| Compound | Space group | System | Method | Intraband plasma energy ħω_p [eV] | measured |
|---|---|---|---|---|---|
| trigonal Pr$_3$Nd$_2$N$_4$ | P$\bar{3}$m1 | - | r2SCAN, from the optical spectrum | 2.36 | - |
| ErCu2Ga2 | P4/nmm, No. 129 | - | r2SCAN, from the optical spectrum | 6.26 | - |
| Ni7GaAs2 | I4/mmm | - | r2SCAN, from the optical spectrum | 4.18 | - |
| ScCu2 | I4/mmm | - | r2SCAN, from the optical spectrum | 4.69 | - |
| monoclinic RbRhBi$_3$ | P2$_1$/m | - | r2SCAN+rVV10, from the optical spectrum | 2.80 | - |
| tetragonal Y$_4$Ni$_3$Al$_{16}$ | P4/mmm | - | r2SCAN, from the optical spectrum | 3.20 | - |
| cubic CsAu$_3$Te$_3$ | Pm$\bar{3}$n | - | r2SCAN, from the optical spectrum | 2.70 | - |
| triclinic Li$_5$Ti$_8$O$_{16}$ | P1 | - | r2SCAN, from the optical spectrum | 1.78 | - |
| NaB6 | Pm-3m | - | r2SCAN, from the optical spectrum | 4.98 | - |
| LaIr3 | R-3m | - | r2SCAN, from the optical spectrum | 2.93 | - |
| orthorhombic Pd$_2$Zn | Pnma | - | r2SCAN, from the optical spectrum | 4.63 | - |
| ZrIr3Si2 | C2/m | - | r2SCAN+rVV10, from the optical spectrum | 2.42 | - |
| rhombohedral Ti$_3$ON | R3c | - | r2SCAN, from the optical spectrum | 3.08 | - |
| rhombohedral CoGa$_4$ | R$\bar{3}$m | - | r2SCAN, from the optical spectrum | 6.07 | - |
| tetragonal ScTaGe | P4/nmm | - | r2SCAN+rVV10, from the optical spectrum | 3.76 | - |
| hexagonal Sc$_5$Ge$_3$ | P6$_3$/mcm | - | r2SCAN, from the optical spectrum | 1.73 | - |
| cubic Cu$_3$HfTe$_4$ | P$\bar{4}$3m | - | r2SCAN+rVV10, from the optical spectrum | 2.55 | - |
| Ti2Ge | P-62m | - | r2SCAN+rVV10, from the optical spectrum | 2.67 | - |
| half-Heusler MgAuSn | F$\bar{4}$3m | wavelength: 633, thickness: 10 | PBEsol, from the optical spectrum | 6.63 | - |
| tetragonal Nb$_5$Cu$_4$Si$_4$ | I4/m | - | r2SCAN, from the optical spectrum | 2.53 | - |
| Sn4Se4Br | P-3m1 | - | r2SCAN+rVV10, from the optical spectrum | 2.34 | - |
| monoclinic Ho$_2$Al$_3$Si$_2$ | C2/m | - | r2SCAN, from the optical spectrum | 4.38 | - |
| Bi3SbTe2 | C2/c | - | r2SCAN+rVV10, from the optical spectrum | 7.14 | - |
| orthorhombic CuS | Cmcm | - | r2SCAN+rVV10, from the optical spectrum | 3.46 | CuS (P63/mmc): plasma energy 4.02 eV (nanostructure, Drude fit) |